Computed values

At the PET-OMAD-S (machine-learned potential) level, ordered Hf0.75Ti0.25P in P-3m1 shows a B0 of 146 GPa. According to HSE06, ordered CdS0.75Te0.125Se0.125 in Pm has a computed direct gap Eg,dir of 1.891 eV and a median energy of optical excitations of 6.353 eV. According to HSE06, Nb2AlN in P63/mmc (-1.2% biaxial strain in the (10-10) plane) has an average DOS within approximately ±0.2 eV of the Fermi level of 0.201 states/eV per atom, an energy relative to the unstrained structure of 4.858 meV atom⁻¹ and a mean in-plane stress (negative in compression) of -4.576 GPa. At the optB88-vdW level, ordered Sr0.5Ca0.5Y2O4 in Amm2 (biaxial ε∥ = -2.4%, (001) plane) shows a computed bandgap energy of 2.98 eV. According to PET-MAD-S 1.6 (machine-learned potential), MgZrPd2 in P4/mmm has a formation energy from the elements of -0.69 eV atom⁻¹. At the r²SCAN level, TiMn2Ga in Fm-3m (cell parameters taken from TiRu2Ga) (remark: doubtful) shows an average DOS within approximately ±0.2 eV of the Fermi level of 0.718 states/eV per atom, a mean Fermi velocity ⟨vF⟩ of 4.100 10⁵ m/s, an electron spin polarization in an energy window around EF of -24.99 %, a Hill shear modulus of 60.06 GPa, a Young's modulus (Voigt–Reuss–Hill average) of 147.6 GPa and a second-order elastic constant C11 of 130.0 GPa. At the r²SCAN level, MnAu6Cd in C2/m shows an average DOS within approximately ±0.2 eV of the Fermi level of 0.324 states/eV per atom, an electron spin polarization in an energy window around EF of -16.57 % and a maximum local spin moment of 4.223 μB. According to r²SCAN, PtVGeSi in P4mm has a formation energy from the elements of -0.26 eV atom⁻¹. When unstrained VTe2 (C2/m) is measured, the volume is 24.47 Å³/atom (diffraction). According to rev-vdW-DF2, 1T-VTe2 (-0.5% uniaxial strain parallel to [0001]) has an average volume per atom of 24.7 A^3/atom. According to optB86b-vdW, MnBeZn2S4 in I-42m (cell parameters taken from MgBeZn2S4) has a computed bandgap energy of 1.27 eV. According to GGA-PBEsol, CuPt2IrAl4 in Cmmm has a formation energy from the elements of -0.76 eV atom⁻¹. At the GGA-PBEsol level, Sr2CaBN3 in P4/mmm shows a formation energy from the elements of -1.06 eV atom⁻¹.